Simulation summary

PBE0@PBE gives LiSbTe2 (R-3m, rhombohedral) a theoretical electronic band gap of 1.59 eV.
DFT (PBE) predicts that PbZn5S6 (P3m1, trigonal) has a theoretical electronic band gap of 0.59 eV.
DFT (PBEsol) predicts that KYHf2O6 (Amm2, orthorhombic) (at 15 GPa) has a theoretical electronic band gap of 3.85 eV.
DFT (PBEsol) gives Mn4HgPb (P-6m2, hexagonal) (+1.2% biaxial strain in the (10-10) plane) a theoretical electronic band gap of 0.00 eV.
vdW-DF-cx predicts that In2GaAlSbAs3 (Pmm2, orthorhombic) (+2% uniaxial strain along [010]) has a theoretical electronic band gap of 0.18 eV.
HSE06+D3(BJ) gives GaAl2BN4 (P-6m2, hexagonal) (at 3 GPa) a theoretical electronic band gap of 3.21 eV.
revTPSS gives Ba3SnTi2O9 (P4/mmm) (at 16 GPa) a theoretical electronic band gap of 1.99 eV.
HSE06 hybrid DFT predicts that Al4Se3S (P3m1, trigonal) has a theoretical electronic band gap of 1.84 eV.
rSCAN gives Zn2HgSeTe2 (P3m1, trigonal) a theoretical electronic band gap of 0.21 eV.
DFT (PBE) predicts that Al3Ag (Pm-3m) (on the lattice of Pt3Ag) has a theoretical electronic band gap of 0.00 eV.
rev-vdW-DF2 gives δ-TiH2 (Fm-3m) (at 1.5 GPa) a theoretical electronic band gap of 0.00 eV. Experimentally, TiH2 (Fm-3m) at ambient pressure has a band gap of 0 eV (metallic, no gap).
PBE0@PBE gives SrBiO2I (Cmcm, orthorhombic) (+0.5% biaxial strain in the (010) plane) a theoretical electronic band gap of 4.51 eV.